First-principles data

At the hybrid DFT (HSE06) level, substitutional F on the O site (site 1 of 3) in MgZn₂O₃ (space group Cc, no. 9) (substitution level 1/18) shows a calculated largest spacing between adjacent energy levels near the Fermi level of 2.931 eV and a calculated energy of the lowest unoccupied state relative to the highest occupied state of 0.000 eV. Experiment gives MgZn2O3 (alloy, P63mc) a band gap of 3.99 eV (film, optical transmission).
At the rev-vdW-DF2 level, a neutral Pt monovacancy (site 1 of 4) in Nb₂Pt₉Au (space group P4/mmm, no. 123) (pure-element reservoirs, 24-atom supercell) (remark: doubtful: it includes the strain energy of another functional's geometry) shows an E_form of 1.30 eV.
At the PBEsol+SOC level, CuCo3Al2 (space group P4/mmm) shows a density of states within about 0.4 eV of the Fermi energy of 0.929 states/eV per atom, a largest local magnetic moment (spin contribution) of 0.476 μB and a maximum absolute local orbital moment of 0.023 μB.
At the DFT (PBEsol) level, substitutional Mo on the Bi site (site 1 of 2) in monoclinic barium bismuth oxide (space group C2/m, no. 12) (substitution level 1/6) shows a substitution energy E_sub of -4.42 eV.
At the rVV10 level, a 2D slab of TiVSn₂S₈ (space group P2/m, no. 10) (2 layers thick) shows a net magnetic moment μ of 0.01 μB/atom.
At the rVV10+SOC level, the (111) surface of Fe3As (space group Pm-3m) (4.1 Å film) shows a calculated E_gap of 0.00 eV.
At the r2SCAN+rVV10 level, the (112̄0) surface of ordered Mg₀.₄Cd₀.₆Se₀.₆Te₀.₄ (space group R3m, no. 160) (8.8 Å thick) shows a CBM depth below vacuum of 3.82 eV.
At the DFT (r2SCAN) level, Ba3Ti4O9 (space group R-3m) shows a unit cell dimension a of 5.653 Å and a lattice parameter c of 22.91 Å.
At the DFT (PBEsol) level, substitutional C on the P site in GaB₄P₄Sb (space group I4̄, no. 82) (substitution level 1/16) shows a substitution energy E_sub of 2.19 eV.
At the DFT (PBEsol) level, substitutional S on the Te site (3-fold site) in RuFeTe₄ (space group P2/m, no. 10) (substitution level 1/16) shows a substitution energy E_sub of 0.21 eV.
At the DFT (r2SCAN) level, a neutral Pt monovacancy (site 4 of 4) in Y₃Pt₈Cu (space group P1, no. 1) (pure-element reservoirs, 36-atom supercell) shows an E_form of 2.02 eV.
At the optPBE-vdW level, V4SbSe8 (space group F-43m) shows a density of states within about 0.4 eV of the Fermi energy of 0.512 states/eV per atom, a spin polarization P close to the Fermi level of 63.88 % and a largest local magnetic moment (spin contribution) of 1.798 μB.
According to DFT (PBEsol), Cs₃H₂F (space group I4/mmm, no. 139) has a volume of 28.6 Å3/atom.
According to DFT (r2SCAN), the (010) surface of Ca2N2S (space group C2/c) (5.8 Å film) has an ionization energy of 3.06 eV.
At the HISS level, gold (space group Im3̄m, no. 229) shows a density of states within about 0.4 eV of the Fermi energy of 0.218 states/eV per atom.
According to hybrid DFT (HSE06), the (0 1 0) surface of Sc₃PTe (space group P2₁/m, no. 11) (7.8 Å thick) has a calculated E_gap of 0.00 eV.